compound; space group; functional; result; lab value
Sn3Bi; Fm-3m; r²SCAN+rVV10; "interband imaginary permittivity ε″ at 3 eV 7.5; interband imaginary permittivity ε″ at 5 eV 2.8"; -
orthorhombic TlLuBeS3 (thallium lutetium beryllium sulfide); Cmcm; DFT (r2SCAN); ΔHf -1.47 eV/atom; -
hexagonal intermetallic SrNi6Ga4; P-6m2; DFT (r2SCAN); "interband imaginary permittivity ε″ at 0.5 eV 83; interband imaginary permittivity ε″ at 0.75 eV 47; interband imaginary permittivity ε″ at 1 eV 39; interband imaginary permittivity ε″ at 1.25 eV 34; interband imaginary permittivity ε″ at 1.5 eV 25; interband imaginary permittivity ε″ at 2 eV 17"; -
orthorhombic C5H2N4; Pca2_1; r²SCAN+rVV10; ΔHf 0.28 eV/atom; -
tetragonal BaCu2InS4 (barium copper indium sulfide); I-42m; DFT (r2SCAN); "average Bader charge of Ba 1.49 e; average Bader charge of Cu 0.60 e; average Bader charge of In 1.33 e; average Bader charge of S -1.00 e"; -
tetragonal LuNpO4 (lutetium neptunium oxide); P4/mmm; DFT (r2SCAN); electron effective mass in the ab plane 1.4 m0; -
PuHfCl6; C2/m; r²SCAN+rVV10; transport spin polarization 100 %; -
tetragonal intermetallic BaAu2Sn2; P4/nmm; DFT (r2SCAN); cell volume per atom 26.3 A^3/atom; volume 25.76 Å³/atom (273 K, diffraction)
rhombohedral MgI2 (magnesium iodide); R-3m; r²SCAN+rVV10; "average Bader charge of Mg 1.68 e; average Bader charge of I -0.84 e"; -
Ca8Mg2Cu; C2/m; DFT (r2SCAN); "interband imaginary permittivity ε″ at 0.5 eV 79; interband imaginary permittivity ε″ at 0.75 eV 34; interband imaginary permittivity ε″ at 1 eV 20; interband imaginary permittivity ε″ at 1.25 eV 13; interband imaginary permittivity ε″ at 1.5 eV 7.5; interband imaginary permittivity ε″ at 2 eV 4.9"; -
tetragonal La2IrAuC (lanthanum iridium gold carbide); P4/mmm; DFT (r2SCAN); g(EF) 0.41 per eV per atom; -
monoclinic Y2Ti4O11 (yttrium titanium oxide); C2/c; DFT (r2SCAN); "hole mass 2° off the ab-plane normal 3.3 m0; hole effective mass along b 6.8 m0; hole mass 2° off the a-axis 9.6 m0"; -
Zr2CuGa3; Cm; DFT (r2SCAN); "C_abs/V of a small sphere in water (400–700 nm) 12 μm²/μm³; C_abs/V of a small sphere in water (700–1350 nm) 5.4 μm²/μm³"; -
tetragonal RaCuAmO2(BO3); P4bm; r²SCAN+U; "magnitude of ms(Cu) with SOC 0.51 μB; magnitude of ms(Am) with SOC 5.30 μB"; -
orthorhombic TiWB3 (titanium tungsten boride); Cmcm; DFT (r2SCAN); "elastic constant C44 262 GPa; elastic constant C55 265 GPa; elastic constant C66 275 GPa"; -
AgSc(SeO4)2; C2/m; DFT (r2SCAN); "average Bader charge of Ag 0.79 e; average Bader charge of Sc 2.21 e; average Bader charge of Se 3.02 e; average Bader charge of O -1.13 e"; -